{"formula": "CO₂", "sg": "No. 62", "case": "P = 2 GPa", "xc": "r2SCAN+D4", "volume [Å³ per atom]": 12.1, "experimental value": "CO2 (Pa-3) at ambient pressure: volume 14.82 Å³/atom (150 K, diffraction)"}
{"formula": "Ta₅Mo", "sg": "No. 65", "case": "P = 8 GPa", "xc": "DFT (r2SCAN)", "volume [Å³ per atom]": 17.0}
{"formula": "PbGeTe₆", "sg": "No. 123", "xc": "MACE-MPA-0 (machine-learned potential)", "volume [Å³ per atom]": 32.1}
{"formula": "ScInS₃", "sg": "No. 10", "xc": "DFT (r2SCAN)", "volume [Å³ per atom]": 27.9}
{"formula": "Al₆AsN₅", "sg": "No. 8", "xc": "PET-MAD-S 1.6 (machine-learned potential)", "volume [Å³ per atom]": 12.1}
{"formula": "Mg₄La₄BiAs₃O₂", "sg": "No. 38", "xc": "DFT (PBEsol)", "volume [Å³ per atom]": 21.0}
{"formula": "Hf2Ti2BiSb", "sg": "I4mm", "xc": "hybrid DFT (HSE06)", "volume [Å³ per atom]": 20.6}
{"formula": "LuRu₂GaC", "sg": "No. 63", "xc": "DFT (PBEsol)", "volume [Å³ per atom]": 14.5}